1. Sc5CSe4 (space group I4/m, no. 87): DFT-LDA mean density of states in a window of roughly ±0.4 eV centred on EF 0.483 states/eV per atom
2. Fe2Ge, (10-10) film, about 11 Å thick, with Pt for the outermost Fe: HSE06 hybrid DFT mean density of states in a window of roughly ±0.2 eV centred on EF 0.342 states/eV per atom, spin polarization near the Fermi level -8.88 %, max. atomic spin moment ms 3.133 Bohr magnetons
3. Y8Zn4Ge4AsN15 (space group Cm, no. 8): DFT (PBEsol) theoretical largest energy gap near the Fermi level 0.918 eV, theoretical occupied-unoccupied gap 0.918 eV
4. Pt5S4Se6 (space group P3m1), neutral Se-on-Pt antisite (site 2 of 5), 60-atom cell, from the pure elements: HSE06+D3(BJ) (remark: doubtful: it includes the strain energy of another functional's geometry) defect formation energy 2.21 eV
5. SrTiF6 (strontium titanium fluoride) (space group Fm-3m, no. 225): HSE06 hybrid DFT cell volume per atom 19.7 Å³ per atom
6. Rh-Co-Al compound Rh4CoAl5 (space group P4/mmm, no. 123), Ru_Co, 1/4 substitution: DFT (PBEsol) lattice parameter a 2.952 Å, unit-cell edge length c 14.75 Å, mean distance between the dopant and its 8 nearest neighbours 2.520 Å, volume change per atom 0.651 %
7. FrSnTe3 (francium tin telluride) (space group P-1, no. 2): HSEsol theoretical Eg (direct) 1.615 eV
8. Cu2HgSiSSe3 (space group Cm, no. 8): HISS theoretical Eg (direct) 1.565 eV
9. Y4ZnSe3 (yttrium zinc selenide) (space group Pm-3m, no. 221), neutral v_Zn, relative to the pure elements, supercell of 32 atoms: vdW-DF3-opt2 (remark: doubtful: it includes the strain energy of another functional's geometry) defect formation energy 1.36 eV
10. Sc-Pd-Ag compound Sc4PdAg3 (space group P4/mmm, no. 123), neutral Ag_Sc (8-fold site), supercell of 32 atoms: DFT (PBEsol) mean density of states in a window of roughly ±0.4 eV centred on EF 0.874 states/eV per atom
11. Ca2Ti2SnO8 (calcium titanium tin oxide) (space group C2/m, no. 12): vdW-DF2 hole conductivity effective mass (directional harmonic mean) 2.561 m_e
12. Ba2TbSbO6 (space group Fm-3m, no. 225): DFT (PBEsol) lattice parameter a 8.426 Å [measured: a = 8.452 Å (diffraction)]